Computed values

[r2SCAN+rVV10] La2BrCl2 [C2/m]: volume = 32.8 Å³ per atom
[r2SCAN+rVV10] LiBF4 [R-3]: volume = 10.0 Å³ per atom; vs measured: LiBF4 (P3121): volume = 12.67 Å³/atom (200 K, diffraction)
[r2SCAN] NdHO [Pnma]: volume = 12.3 Å³ per atom
[r2SCAN] Ti2MnSi2 [C2/m]: volume = 14.4 Å³ per atom
[r2SCAN] SrHgSn [P63mc]: volume = 29.3 Å³ per atom
[HSEsol] Ba2HgWO6 [C2]: volume = 19.6 Å³ per atom
[r2SCAN+rVV10] RbKBe2As2 [P-3m1]: volume = 23.2 Å³ per atom
[PBE] Zr3Ir [Pm-3n]: volume = 19.9 Å³ per atom; vs measured: Zr3Ir (I-42m): volume = 20.59 Å³/atom (diffraction)
[r2SCAN] Mg4Mn2GeO8 [I4/mmm]: volume = 10.4 Å³ per atom
[r2SCAN] BaPd3Ga2 [P6/mmm]: volume = 19.3 Å³ per atom
[r2SCAN+U+rVV10] Cs2AgCrCl6 [Fm-3m]: volume = 26.1 Å³ per atom
[PBE] NaCl-type LaS: volume = 25.4 Å³ per atom; vs measured: volume = 25.08 Å³/atom (diffraction)